{"formula": "Li2Ca4PNSe2", "sg": "I4/mmm", "xc": "MACE-MPA-0 (machine-learned potential)", "highest Γ-point phonon frequency of the simulation cell [cm-1]": 640.1}
{"formula": "ZrAu", "sg": "P4/nmm", "xc": "r2SCAN", "crystallographic density D_x [g cm⁻³]": 12.01, "⟨d_NN⟩ [Å]": 2.870, "a [Å]": 3.543, "c [Å]": 6.352, "mean bond length between the Zr site and its 14 nearest neighbours [Å]": 3.189}
{"formula": "BeAg2Br4", "sg": "I-42m", "xc": "PBEsol", "conduction-band effective mass [m0]": 0.28}
{"formula": "Rb2MgI4", "sg": "I4/mmm, tetragonal", "xc": "r2SCAN", "mean atomic volume [Å3/atom]": 44.0}
{"formula": "In", "sg": "I4/mmm", "case": "+1.6% uniaxial strain along [110], other dimensions held", "xc": "r2SCAN", "near-Fermi-level density of states (DOS, window half-width ≈ 0.2 eV) [states/eV per atom]": 0.410, "average band velocity magnitude at E_F [10⁵ m/s]": 16.33, "Drude plasma energy ħω_p averaged over directions [eV]": 10.45, "direction-averaged resistivity scaling figure of merit (ρ_0λ) [10⁻¹⁶ Ω m²]": 7.624, "strain energy [meV per atom]": 1.521, "stress along the uniaxial loading direction (positive for tension) [GPa]": 1.038, "observed": "unstrained In (I4/mmm): plasma energy 10.9 eV (unrestricted Drude plus two-Lorentz fit)"}
{"formula": "BaIn2", "sg": "Imma, orthorhombic", "case": "ε_biax = +0.75% in the (001) plane", "xc": "MACE-MPA-0 (machine-learned potential)", "remark": "without LO-TO splitting", "ω_max(Γ) [cm-1]": 128}
{"formula": "WMo2Cr", "sg": "P4/mmm, tetragonal", "xc": "HSE06", "near-Fermi-level density of states (DOS, window half-width ≈ 0.2 eV) [states/eV per atom]": 0.315, "average band velocity magnitude at E_F [10⁵ m/s]": 5.174}
{"formula": "wurtzite indium antimonide", "sg": "P63mc, hexagonal", "case": "+1.8% [1-100]/[0001] shear strain", "xc": "r2SCAN", "⟨d_NN⟩ [Å]": 2.833, "shortest In–neighbor distance in the first coordination shell [Å]": 2.832, "longest In bond length in the first coordination shell [Å]": 2.847}
{"formula": "CdHg4Zn3S8", "sg": "R3m", "xc": "HISS+SOC", "computed direct band gap [eV]": 1.533}
{"formula": "AlGe2Sb", "sg": "I-42d, tetragonal", "case": "ε_biax = +0.8% in the (001) plane", "xc": "PBEsol", "remark": "without LO-TO splitting", "ω_max(Γ) [cm-1]": 357}
{"formula": "WNbRuNi", "sg": "P-1, triclinic", "xc": "HSE06", "mean atomic volume [Å3/atom]": 14.2}
{"formula": "Hf3Zr2S6Se4", "sg": "P3m1, trigonal", "case": "P = 2 GPa", "xc": "HISS", "computed band gap E_g [eV]": 1.08}
{"formula": "V5In", "sg": "Cmmm", "xc": "LDA", "near-Fermi-level density of states (DOS, window half-width ≈ 0.4 eV) [states/eV per atom]": 0.993}
{"formula": "GeSi7C2", "sg": "R3m, rhombohedral", "case": "P = 2 GPa", "xc": "GFN1-xTB (tight binding)", "mean atomic volume [Å3/atom]": 17.6}
{"formula": "matlockite-type PbFI", "xc": "PBEsol", "lowest optical-branch frequency at the BZ center (negative for an imaginary mode) [cm-1]": 40.18}
{"formula": "La2Rh2AlSi", "sg": "P4mm, tetragonal", "case": "at the lattice parameters of La2Co2AlSi", "xc": "PBEsol", "near-Fermi-level density of states (DOS, window half-width ≈ 0.2 eV) [states/eV per atom]": 0.442}
{"formula": "RbAlC2O6", "sg": "R-3", "xc": "PET-OMat-S (machine-learned potential)", "bulk modulus [GPa]": 61}
{"formula": "SrCu2P", "sg": "I-4m2", "xc": "LDA", "near-Fermi-level density of states (DOS, window half-width ≈ 0.2 eV) [states/eV per atom]": 0.497, "average band velocity magnitude at E_F [10⁵ m/s]": 3.862}
{"formula": "In2SnPb", "sg": "I-4m2", "case": "+1% uniaxial strain along [010]", "xc": "PET-OMAD-S (machine-learned potential)", "remark": "doubtful: it relaxed to a cell whose proportions differ from the given one's by over 8%; without LO-TO splitting", "ω_max(Γ) [cm-1]": 94}
{"formula": "MgCdSc8Zr2", "sg": "I4/mmm, tetragonal", "case": "ε_biax = +0.8% in the (110) plane", "xc": "HSE06", "mean atomic volume [Å3/atom]": 24.2}
{"formula": "Tl6WO12", "sg": "R-3, rhombohedral", "case": "at the lattice parameters of La6WO12", "xc": "HSE06", "⟨d_NN⟩ [Å]": 2.035, "mean bond length between the Tl site and its 7 nearest neighbours [Å]": 2.497}
{"formula": "magnesium selenide (MgSe)", "sg": "R3m, rhombohedral", "case": "under uniaxial strain of -0.8% in the [1-100] direction", "xc": "r2SCAN", "a [Å]": 4.188, "c [Å]": 30.76, "crystallographic density D_x [g cm⁻³]": 3.283, "⟨d_NN⟩ [Å]": 2.566, "shortest Se–neighbor distance in the first coordination shell [Å]": 2.564, "longest Se bond length in the first coordination shell [Å]": 2.577, "observed": "unstrained MgSe (cubic): density 4.2 g/cm³"}
{"formula": "Mg2ZrO4", "sg": "Pbam, orthorhombic", "xc": "LDA", "computed band gap E_g [eV]": 3.70}
{"formula": "CuInBi", "sg": "P63mc", "xc": "HISS", "remark": "without LO-TO splitting", "ω_max(Γ) [cm-1]": 141}
{"formula": "MgCdSe2", "sg": "R3m, rhombohedral", "xc": "PBEsol", "lowest optical-branch frequency at the BZ center (negative for an imaginary mode) [cm-1]": 41.85, "directionally averaged lattice thermal conductivity κ_L at 300 K [W/mK]": 6.916, "κ_L (⊥ c, 300 K) [W/mK]": 7.412, "κ_L along the c axis at 300 K [W/mK]": 5.924, "average lattice thermal conductivity of the isotopically pure crystal at 300 K [W/mK]": 7.120}
{"formula": "Y4AsBiSb2", "sg": "Cmmm, orthorhombic", "xc": "MACE-MPA-0 (machine-learned potential)", "remark": "without LO-TO splitting", "ω_max(Γ) [cm-1]": 176}
{"formula": "Ba2NiCu", "sg": "Amm2, orthorhombic", "xc": "LDA", "ΔE_f [eV/atom]": 0.17}
{"formula": "Zr3S3Se2Te", "sg": "P3m1", "xc": "r²SCAN+rVV10", "remark": "without LO-TO splitting", "ω_max(Γ) [cm-1]": 329}
{"formula": "Pt5Ag3", "sg": "Cmmm, orthorhombic", "xc": "EAM (force field)", "remark": "without LO-TO splitting", "ω_max(Γ) [cm-1]": 202}
{"formula": "In4AlP4As", "sg": "Imm2, orthorhombic", "xc": "r²SCANh", "mean atomic volume [Å3/atom]": 25.0}
{"formula": "Ga3AlP2As2", "sg": "P3m1, trigonal", "case": "under uniaxial strain of +2.4% in the [1-100] direction", "xc": "GFN1-xTB (tight binding)", "mean atomic volume [Å3/atom]": 23.0}
{"formula": "chalcopyrite ZnGeP2", "sg": "I-42d", "case": "-0.5% biaxial strain in the (001) plane", "xc": "r2SCAN", "static dielectric constant ε_0": 12.1, "observed": "unstrained ZnGeP2 (chalcopyrite, I-42d): static permittivity 11.48"}